r2SCAN+D4 predicts that a sheet of LaAt3 [Cmcm] (2-layer-thick film) has a hole mass (harmonic mean over directions) of 0.391 m_e.
r2SCAN+D3(BJ) predicts that Cs2LiAgBr4 [P4mm] has a hole mass (harmonic mean over directions) of 1.081 m_e.
r2SCAN+D3(BJ) gives InGa2S2Se [Cm] a hole mass (harmonic mean over directions) of 0.689 m_e.
rVV10 gives C14N2H6SeS [P1] (remark: doubtful) a hole mass (harmonic mean over directions) of 0.556 m_e.
PBEsol predicts that ordered Al0.5In1.5Ge2O7 [R-3m] has a hole mass (harmonic mean over directions) of 2.094 m_e.
rev-vdW-DF2 predicts that NaH2I [P21/m] (remark: doubtful) has a hole mass (harmonic mean over directions) of 1.295 m_e.
WC predicts that LiBa2AgP2 [P-6m2] has a hole mass (harmonic mean over directions) of 0.138 m_e.
r2SCAN+D4 gives AlGa2Si3P3 [Cm] a hole mass (harmonic mean over directions) of 0.298 m_e and an energy of mixing from AlSiP and GaSiP in the R3m structure of 1.628 meV/atom.
vdW-DF2 predicts that Cs2LiCrBr6 [P-3m1] (remark: doubtful) has a hole mass (harmonic mean over directions) of 3.530 m_e.
SOGGA gives Ca2MnI6 [P-31m] (remark: doubtful) a hole mass (harmonic mean over directions) of 1.077 m_e.
SCAN+rVV10 predicts that ordered Na0.5Li0.5O [P6_3/mmc] has a hole mass (harmonic mean over directions) of 1.552 m_e.
r2SCAN gives Cs2ZnSbH [P2_1/m] (remark: doubtful) a hole mass (harmonic mean over directions) of 0.354 m_e.
PBEsol predicts that Bi2O2Se [C2/c] has a hole mass (harmonic mean over directions) of 1.029 m_e, a shear modulus (Hill average) of 18.65 GPa, a Young's modulus (Hill average) of 51.03 GPa, a Poisson's ratio (Hill average) of 0.368 and a longitudinal speed of sound in a polycrystal of 3.134 km/s. In experiments on Bi2O2Se (I4/mmm), the hole mass is 2.41 m_e (single crystal, longitudinal, ARPES), the Young's modulus is 59.9 GPa, the Poisson's ratio is 0.36 and the longitudinal speed of sound is 3541 m/s.
TM gives CaHfIrGa [F-43m] a hole mass (harmonic mean over directions) of 0.568 m_e.
LDA gives ordered InSe0.5S0.5 [P6_3mc] a hole mass (harmonic mean over directions) of 0.132 m_e.
r2SCAN+D3(BJ) predicts that a sheet of Hf3Pt2Se10 [C2/m] (1 monolayer) has a hole mass (harmonic mean over directions) of 0.432 m_e.